At the PBE level, ilmenite-type ZnSiO3 (R-3, #148) shows a G_VRH of 57.79 GPa, an E_Hill of 156.6 GPa, an energy relative to the Ibam phase of 116.8 meV per atom and a Poisson's ratio (Hill) of 0.354.

At the PET-OMat-S (machine-learned potential) level, cubic VFeSb shows a G_VRH of 61.01 GPa, an E_Hill of 161.2 GPa, an elastic constant C11 of 280.8 GPa, an elastic constant C12 of 84.92 GPa, an elastic constant C44 of 44.02 GPa and a Poisson's ratio (Hill) of 0.321.

At the PET-OMat-S (machine-learned potential) level, tetragonal Pb3CGe2 (I-4m2, #119) shows a G_VRH of 18.26 GPa, an E_Hill of 48.53 GPa, an elastic constant C11 of 67.28 GPa, an elastic constant C12 of 35.56 GPa, an elastic constant C13 of 39.47 GPa and an elastic constant C33 of 61.28 GPa.

At the PET-OMAD-S+D3(BJ) (machine-learned potential) level, trigonal cadmium zinc bromide Cd2ZnBr6 (P-3m1, #164) shows a G_VRH of 12.77 GPa, an E_Hill of 33.07 GPa, an elastic constant C11 of 58.79 GPa, an elastic constant C12 of 24.63 GPa, an elastic constant C13 of 12.88 GPa and an elastic constant C33 of 35.70 GPa.

At the PBE level, HgTe (F-43m) (remark: doubtful) shows a G_VRH of 12.42 GPa, an E_Hill of 33.26 GPa, an elastic constant C11 of 43.52 GPa, an elastic constant C12 of 29.75 GPa, an elastic constant C44 of 18.43 GPa and a Poisson's ratio (Hill) of 0.339. Experiment gives it a shear modulus of 14.7 GPa, a Young's modulus of 39.4 GPa (290 K, Hill average from single-crystal stiffnesses), a C11 of 54.8 GPa (zincblende, 290 K), a C12 of 38.1 GPa (zincblende, 290 K), a C44 of 20.5 GPa (zincblende, 300 K) and a Poisson's ratio of 0.35 (290 K, Hill average from single-crystal stiffnesses).

According to PBE, NbAs (I41md) has a G_VRH of 82.29 GPa, an E_Hill of 211.1 GPa, an elastic constant C11 of 267.5 GPa, an elastic constant C12 of 140.2 GPa, an elastic constant C13 of 111.5 GPa and an elastic constant C33 of 213.9 GPa.

At the PBEsol level, beta-GeTe shows a G_VRH of 45.78 GPa, an E_Hill of 108.2 GPa, an elastic constant C11 of 174.1 GPa, an elastic constant C12 of -2.25 GPa, an elastic constant C44 of 28.57 GPa and a Poisson's ratio (Hill) of 0.181. As measured, GeTe (R3m) has a shear modulus of 20 GPa (resonant ultrasound spectroscopy at room temperature), a Young's modulus of 50.9 GPa (resonant ultrasound spectroscopy at room temperature) and a Poisson's ratio of 0.27 (resonant ultrasound spectroscopy at room temperature).

At the SevenNet-0 (machine-learned potential) level, IrAl5Cu (P-6m2) shows a G_VRH of 29.89 GPa, an E_Hill of 82.71 GPa, an elastic constant C11 of 153.5 GPa, an elastic constant C12 of 100.4 GPa, an elastic constant C13 of 90.56 GPa and an elastic constant C33 of 201.7 GPa.

According to rVV10, hexagonal titanium molybdenum selenide TiMo3Se8 (P-6m2, #187) has a G_VRH of 26.07 GPa, an E_Hill of 66.16 GPa, an elastic constant C11 of 146.8 GPa, an elastic constant C12 of 45.11 GPa, an elastic constant C13 of 13.55 GPa and an elastic constant C33 of 54.03 GPa.

According to CHGNet 0.3.0 (machine-learned potential), cubic titanium oxide TiO2 (Fd-3m, #227) has a G_VRH of 8.06 GPa, an E_Hill of 23.59 GPa, a Poisson's ratio (Hill) of 0.464, a speed of sound (longitudinal, polycrystalline) of 8.143 km s⁻¹, a vt (polycrystal) of 2.124 km s⁻¹ and a θD from the mean sound velocity of 247.7 K. Experiment gives TiO2 (phase not stated) a Poisson's ratio of 0.28 (polycrystal, 298 K), a longitudinal speed of sound of 9.15 km/s (298 K), a transverse speed of sound of 5.13 km/s (298 K) and a Debye temperature of 781 K (298 K, from elastic constants, sound velocities). Experiment gives TiO2 (rutile, P42/mnm) a shear modulus of 111 GPa and a Young's modulus of 277 GPa.

At the MACE-MPA-0 (machine-learned potential) level, B2 HfRu (Pm-3m) shows a G_VRH of 88.25 GPa, an E_Hill of 230.2 GPa, an elastic constant C11 of 344.7 GPa, an elastic constant C12 of 121.8 GPa, an elastic constant C44 of 75.45 GPa and a Poisson's ratio (Hill) of 0.304.

According to PET-OMat-S (machine-learned potential), rhombohedral ordered SnSe0.5Te0.5 (R-3m, #166) (lattice fixed to that of Pb2SeTe) has a G_VRH of 17.41 GPa, an E_Hill of 44.07 GPa, an elastic constant C11 of 53.41 GPa, an elastic constant C12 of 15.75 GPa, an elastic constant C13 of 24.70 GPa and an elastic constant C33 of 44.96 GPa.

According to MACE-MPA-0 (machine-learned potential), Nb2CSb MAX phase (P63/mmc) has a G_VRH of 78.14 GPa, an E_Hill of 206.8 GPa, an elastic constant C11 of 276.2 GPa, an elastic constant C12 of 133.0 GPa, an elastic constant C13 of 156.9 GPa and an elastic constant C33 of 319.7 GPa.

According to SevenNet-l3i5 (machine-learned potential), cubic cadmium zinc aluminum oxide CdZnAl4O8 (F-43m, #216) has a G_VRH of 74.85 GPa, an E_Hill of 197.6 GPa, an elastic constant C11 of 241.7 GPa, an elastic constant C12 of 154.0 GPa, an elastic constant C44 of 107.1 GPa and a Poisson's ratio (Hill) of 0.320.

According to MACE-MPA-0 (machine-learned potential), hexagonal copper scandium oxide CuScO2 (P63/mmc, #194) (lattice fixed to that of CuInO2) has a G_VRH of 41.92 GPa, an E_Hill of 108.0 GPa, an elastic constant C11 of 143.9 GPa, an elastic constant C12 of 39.91 GPa, an elastic constant C13 of 47.32 GPa and an elastic constant C33 of 222.6 GPa.

At the PBE level, trigonal Cd2BeS2Se (P3m1, #156) shows a G_VRH of 14.96 GPa, an E_Hill of 41.19 GPa, an elastic constant C11 of 66.52 GPa, an elastic constant C12 of 46.93 GPa and an elastic constant C13 of 40.62 GPa.